Calculated properties

formula	space group	system	theory	remark	theoretical min. direct gap [eV]	expt.
trigonal S	P3₂21	-	B3LYP	-	3.573	-
Sn3SiGe4	Cm	+0.5% biaxial strain in the (001) plane	PBE0	doubtful: the k-mesh, or the interpolation on it, may be too coarse	0.474	-
cubic YP	F-43m	-	HSE06	-	2.365	YP (Fm-3m): band gap = 1.0 eV
orthorhombic MgH₂	Imma	initial structure: Imma	PBE0+D3(BJ)	-	4.782	-
trigonal Tl₂SnF₆	P-3m1	-	HSE06@PBE	-	5.585	-
CdPSe₃	-	nanosheet	PBEsol	-	1.671	-
θ-Al₂O₃	C2/m	uniaxially strained by +2% along [001], zero transverse strain	HSE06@PBE	-	6.620	unstrained Al2O3 (R-3c): band gap = 9.57 eV (at an unstated temperature, by vacuum ultraviolet spectroscopy)
BaSr3Si4N8	Cm	-	revPBE+D3(BJ)	-	2.959	-
cubic perovskite SrTiO₃	-	-	HSE06	-	3.716	smallest direct gap = 3.75 eV (cubic perovskite)
monoclinic ZrPt₂SnS₈	P2	-	HSEsol	-	2.001	-
cubic double perovskite Ba₂BiTaO₆	-	-	GLLB-SC	-	4.402	Ba2BiTaO6 (R-3): band gap = 3.2 eV (film, 40 nm, optical absorption)
tetragonal Y₂GaInN₄	I-4m2	-	HSEsol	-	2.561	-
trigonal CaMg₂Bi₂	P-3m1	+1.5% uniaxial strain parallel to [0001]	GW (G₀W₀@PBE)	-	1.093	-
trigonal ordered Si₀.₅Ge₀.₅	P3m1	-	HSE06@PBE	-	1.200	-
rock-salt RbH	Fm-3m	(001) plane strained biaxially by -1%	HSE06	-	3.910	unstrained RbH (Fm-3m): band gap = 4.91 eV (powder, optical transmission)
W2SeTe3	P3m1	-0.8% biaxial strain in the (0001) plane	r2SCAN	-	1.139	-
zinc-blende AlP	F-43m	-	LDA	-	2.862	smallest direct gap = 3.6 eV (298 K)
T1-phase NaNbO₃	-	-	HSE06@PBE	-	3.629	NaNbO3 (Pbcm): smallest direct gap = 4.45 eV (295 K, spectroscopic ellipsometry)
Al2PAs	P3m1	on the lattice of Ga2PAs	PBE	-	1.863	-
As4S3Se3	Cm	-	LDA	-	0.813	-
monoclinic YScGa₄N₆	Cm	+2.4% (001) biaxial strain, out-of-plane dimension fixed	rev-vdW-DF2	-	2.211	-
α-quartz SiO₂	P3₂21	(0001) plane strained biaxially by -1.2%	r2SCAN	-	6.933	unstrained SiO2 (P42/mnm): optical gap = 8.75 eV (single crystal, 290 K, optical absorption threshold)
rock-salt SnTe	-	at p = 1 GPa	PBE0	doubtful: the run may have ended in a false, metastable or unconverged electronic or spin state	0.598	SnTe (Fm-3m) at ambient pressure: band gap = 0.18 eV
wurtzite GaN	P6₃mc	at p = 6 GPa	PBE0@PBE	-	3.843	GaN (2H, P63mc) at ambient pressure: band gap = 3.39 eV (300 K)